crystal & symmetry & case & theory & remark & net magnetic moment [μB per atom] & experiment \\
\hline
ZrCo$_4$Cu & F-43m & FM configuration & DFT-LDA & - & 0.54 & - \\
Mn$_4$C$_2$PSe & P-6m2 & - & HSE & - & 1.86 & - \\
Mn$_2$FeSn & P4/mmm & constrained to the Mn$_2$FeGe lattice & r²SCAN & doubtful: it relaxed to a cell whose proportions differ from the given one's by over 8% & 2.04 & unstrained Mn2FeSn (alloy, P63/mmc): saturation moment per atom = 1.045 μB (5 K, neutron powder diffraction) \\
TiNi$_7$ & P-6m2 & - & mBEEF & - & 0.33 & - \\